Compound, Space group, Case, experiment, Theory, Remark, Result
Zn2(TeO3)Cl2, Pccn, -, -, "r2SCAN, of the electrons alone, at long wavelengths", -, optical refractive index 1.840; birefringence 0.030
BaRh4Sb12, Im-3, temperature: 1200, -, PET-MAD, -, average coefficient of linear thermal expansion between 300 K and 1200 K from MD simulations using a universal machine-learning potential 10.0 ppm/K; thermal expansion anisotropy (max − min over the cell axes) from 300 K to 1200 K in MD with a universal interatomic potential 0.0 ppm/K
LiAlF4, Imm2, -, -, r²SCAN, -, magnetic moment per atom 0.0 μ_B/atom
ZnInGaTe4, I-4, -, -, r2SCAN+rVV10, -, magnetic moment per atom 0.0 μ_B/atom
VReCo2B2, Pmn2_1, -, -, r²SCAN, -, cell volume per atom 10 Å3/atom
Li2PdS2, Immm, -, -, HSE06, -, calculated E_g^dir 2.53 eV
LiHgB3O6, P2_1/c, -, -, HSE06, -, static dielectric constant ε_0 5
LiZn3BO5, P21, -, -, r²SCAN, -, enthalpy of formation -2.0 eV/atom
K3PdF5, P4/mbm, -, -, HSE06, -, calculated E_g^dir 4.70 eV
NaRe3O9, P-3m1, -, -, r²SCAN, -, cell volume per atom 12 Å3/atom
NaBiZn2Te4, P-3m1, -, -, r2SCAN+rVV10, -, magnetic moment per atom 0.0 μ_B/atom
HfSeS, P3m1, temperature: 300, -, "Boltzmann equation in PET-MAD, on a structure that the potential relaxed and DFT didn't", -, "average κ_L at room temperature (MLIP, BTE) 8.03 W/mK; lattice thermal conductivity (LTC) along the highest-LTC direction, MLFF-based BTE, 300 K 11.59 W/mK; MLIP-BTE phonon thermal conductivity at room temperature, minimised over all directions 0.92 W/mK; max-to-min anisotropy ratio of the phonon thermal conductivity at room temperature from BTE calculations with a machine-learned force field 12.55; mean phonon thermal conductivity κ_ph at room temperature for isotopically pure material (Boltzmann transport, machine-learned force field) 8.09 W/mK; average phonon linewidth-to-frequency ratio at room temperature from the Boltzmann transport equation with a machine-learned interatomic potential 3.3 %"
Ge(NH3)Br2, Cm, -, -, r2SCAN+D4, -, cell volume per atom 19 Å3/atom
LiAl3, I4/mmm, -, -, r²SCAN, -, enthalpy of formation -0.1 eV/atom
KAsF6, F-43m, -, -, "r2SCAN, of the electrons alone, at long wavelengths", -, birefringence 0.000; optical refractive index 1.341
Hg2Br, C2/m, start: r²SCAN, -, GW (G0W0@r2SCAN), -, calculated VBM–CBM gap 0.8 eV
ReCuAl, P4/nmm, -, -, r2SCAN+rVV10, -, spin polarization of the current (negative for minority spin) 0.0 %; √⟨v_F²⟩ 5.54 10⁵ m/s; smallest principal plasma frequency 1.58 eV; resistivity–mean free path product 15.9 10⁻¹⁶ Ω m²; ρ_0λ along the optimal transport axis 11.2 10⁻¹⁶ Ω m²; resistivity–mean free path product along the least favorable axis 96.1 10⁻¹⁶ Ω m²
AgNO3, R3c, -, -, r²SCAN, -, electronic dielectric permittivity ε_el (r2SCAN meta-GGA) 3.53
ErCo3Si2, Imma, -, -, r²SCAN, -, "orientationally averaged coefficient of linear thermal expansion α_L at room temperature from fully quasiharmonic r²SCAN calculations 8.2 ppm/K; proportion of the positive part of the thermal expansion coefficient α at room temperature cancelled by phonons with Grüneisen parameter γ < 0, from the r2SCAN functional 0.0 %"
TlSr2AsTe4, Cm, -, -, r2SCAN+rVV10, -, density 5.69 g/cm³; E_hull (compound itself excluded from the hull) 48 meV/atom; cohesive energy 3.46 eV/atom
PbAl2O4, Ama2, -, -, r²SCAN, without LO-TO splitting, highest optical phonon frequency at Γ 892 cm-1
CaBN, Pnma, -, -, r²SCAN, -, density 2.51 g/cm³; E_hull (compound itself excluded from the hull) 313 meV/atom; cohesive energy 5.16 eV/atom; N(E_F) 0.04 per eV per atom
Nb2PtAl, F-43m, -, -, r²SCAN, -, density 10.30 g/cm³; cohesive energy 5.86 eV/atom; N(E_F) 0.808 per eV per atom
ThSnB, P63/mmc, -, -, PBE, -, cell volume per atom 21 Å3/atom
Li2TbGa, Fm-3m, temperature: 300, -, PBEsol, -, undoped Seebeck coefficient at room temperature on which both scattering models agree -13 uV/K
CaI2, Pnnm, -, -, r2SCAN+rVV10, -, cell volume per atom 40 Å3/atom
tetragonal Ag2HgI4, -, -, "Ag2HgI4 (I-4): band gap 2.45 eV (nanostructure, diffuse reflectance)", HSE06+D3, -, calculated VBM–CBM gap 2.2 eV
alpha-LiBi, -, compare: mixture, -, BEEF-vdW, -, E_f (BEEF-vdW) -0.335 eV/atom; BEEF-vdW ensemble spread in E_form 0.096 eV/atom; ensemble spread of the energy of decomposition into competing phases 39 meV/atom; ensemble probability of stability against decomposition into its competing phases 44 %
LiCa2IO6, R-3, -, -, G0W0 with the Bethe-Salpeter equation (from r2SCAN), "estimated for the indirect exciton, with the direct one at 4.74 eV", calculated optical gap E_opt from G_0W_0 plus the Bethe-Salpeter equation 4.58 eV
PbHgF4, P4/mmm, -, -, HSE06, -, calculated E_g^dir 4.04 eV
SnICl, P63mc, -, -, r2SCAN+rVV10, -, density 4.48 g/cm³; E_hull (compound itself excluded from the hull) 67 meV/atom; cohesive energy 2.90 eV/atom
Ba3LuSb2O9, Immm, "gap: G0W0, wavelength: 297, thickness: 500", -, r2SCAN with independent particles and G0W0's gap, -, spread of the absorption onset energy E_onset between polarisations 0.55 eV; optical absorption coefficient α at 297 nm 17.90 per μm; ion-clamped dielectric constant within the independent-particle approximation (IPA) 4.20; V_d 21.1